Benchmark for D024 ZrPd3 (P63/mmc)

Formation energy: lab: -337.6 kJ/mol, or -0.8747 eV/atom (formation enthalpy, powder, direct synthesis calorimetry); -338 kJ/mol, or -0.875 eV per atom (formation enthalpy) | calculated: PBEsol -0.864 eV/atom; HSE06 -0.968 eV/atom; SCAN -0.891 eV/atom; PBE0 -0.995 eV/atom; HSE06+D3 -1.014 eV/atom; r2SCAN -0.847 eV/atom; HSEsol -0.995 eV/atom; PBE -0.83 eV/atom; optB86b-vdW -0.857 eV/atom; PET-OMat-S (machine-learned potential) -0.824 eV/atom; PBE+D3 -0.856 eV/atom; r²SCAN+D3 -0.86 eV/atom; B3LYP -0.951 eV/atom; LDA -0.885 eV/atom
Lattice constant a: lab: 5.612 Å (D0_24); 5.623 Å (TiNi3 type); 5.612 Å (DO24); 5.61 Å (hP16) | calculated: PBE0 5.635 Å; OFR2 5.618 Å; r²SCAN+rVV10 5.621 Å; r2SCAN 5.646 Å; rev-vdW-DF2 5.646 Å; optB88-vdW 5.678 Å; revPBE+D3 5.581 Å; PBE 5.684 Å; r²SCANh 5.632 Å; PBEsol 5.603 Å; SCAN 5.627 Å; revPBE 5.716 Å; HSE06 5.631 Å; LDA 5.556 Å
Volume: lab: 15.74 Å³/atom (diffraction) | calculated: r²SCAN+rVV10 15.81 Å³/atom; PBE0 15.92 Å³/atom; PBE 16.34 Å³/atom; PET-OMAD-S (machine-learned potential) 15.62 Å³/atom; LDA 15.25 Å³/atom; vdW-DF3-opt2 15.95 Å³/atom; r²SCAN+SOC 15.99 Å³/atom; MACE-MPA-0 (machine-learned potential) 16.43 Å³/atom; SCAN 15.84 Å³/atom; r2SCAN 16 Å³/atom; OFR2 15.77 Å³/atom; r²SCAN+D3 15.73 Å³/atom; HSE06 15.91 Å³/atom; MS2 15.77 Å³/atom